* tetragonal CsPbBr2Cl [P4/mmm, no. 123]: WC calculated electronic band gap 1.53 eV; vs measured: CsPbBr2Cl (alloy, Pnma): band gap = 2.59 eV